First-principles data

Compound; Symmetry; Method; Calculated electronic band gap [eV]; experimental value
zircon ScVO4; -; GW (G0W0 from r2SCAN); 4.68; optical gap 3.49 eV (77 K, lowest band of the luminescence excitation spectrum)
Hf2AgB3; Cmcm; DFT (r2SCAN); 0.00; -
PdGe64; R-3m; hybrid DFT (HSE06); 0.43; -
NaLi5Ga7AlSb2Te12; P1; hybrid DFT (HSE06); 2.02; -
LuScO3; P63cm; r2SCAN0; 5.80; -
Pb2Si15O32; P1; hybrid DFT (HSE06); 5.29; -
Li3Ga3As4O12; I-43d; hybrid DFT (HSE06); 5.47; -
Pt2AuSb2Te4; P-3m1; r2SCAN+rVV10; 0.00; -
ZrW2O8; C2; G0W0 with spin-orbit coupling; 3.09; ZrW2O8 (P213): band gap 4.0 eV
La2W3O12; Pbcn; hybrid DFT (HSE06); 6.27; -
MgSiO3; P-1; PBE0; 7.12; MgSiO3 (enstatite, Pbca): band gap 8.8 eV (300 K, normal-incidence specular reflectance)
Ca4N2Se; Fd-3m; hybrid DFT (HSE06); 2.52; -
Pd5Se4; P2; DFT (r2SCAN); 0.00; -
Ni2TiAl; Fm-3m; DFT (r2SCAN); 0.00; band gap 0 eV (Heusler, a metal, no gap)
CuZn23O24; C2/m; r2SCANh; 2.16; -
zinc-blende RuC; -; hybrid DFT (HSE06); 1.28; -